Simulation summary

crystal  space group  case  functional  remark  result  measured
Ti6PtAl  Pm-3  -  AM05  -  DOS near EF (about ±0.2 eV) 1.438 states/eV per atom  -
TiTeH2  R-3m, #166  on the lattice of HfTeH2  rVV10  without LO-TO splitting  highest-frequency Γ mode without LO–TO splitting 1213 1/cm  -
Hg3Zn4S7  I-4m2  -  DFT-r2SCAN  -  conduction-band effective mass 0.13 m_e  -
IrWGe  F-43m, #216  -  PBEsol+SOC  -  DOS near EF (about ±0.2 eV) 0.702 states/eV per atom; Fermi velocity averaged over the Fermi surface 3.451 10⁵ m/s  -
NiFe2Re  P4/mmm, #123  at 2.5 GPa  AM05  doubtful: it relaxed to a cell whose proportions differ from the given one's by over 8%  computed energy gap 0.0 eV  -
MgHgSi2Sb4  I-4  -  PET-MAD-S 1.6 (machine-learned potential)  -  volume 30 Å3/atom  -
SnGa2Ni2  P-3m1, #164  -  PET-OMat-S (machine-learned potential)  -  wavenumber of the lowest-lying optical phonon at the Brillouin zone centre (negative if imaginary) 76.45 1/cm  -
Al3In4Sb7  R3m, #160  -  r2SCAN+D3(BJ)-ATM+SOC  -  volume 32 Å3/atom  -
ZnS  P3m1, #156  -0.5% biaxial strain in the (10-10) plane  DFT-HSE06  without LO-TO splitting  highest-frequency Γ mode without LO–TO splitting 346 1/cm  unstrained ZnS (F-43m): highest zone-centre phonon = 278 cm⁻¹ (at 16 K, by Raman scattering)
AlIn2Sc2N5  R-3m, #166  at 4.5 GPa  PBE0  -  computed lowest direct bandgap 3.839 eV  -
Al5P2As3  I-4m2, #119  -  PET-OMat-S (machine-learned potential)  -  incompressibility 73 GPa  -
La2Gd2ON3  Pm, #6  -  DFT-PBEsol  doubtful: the cell and its end members may not have kept one structure  ΔH_mix relative to GdLaO2 (R-3m) and GdLaN2 (R-3m) -69.02 meV/atom  -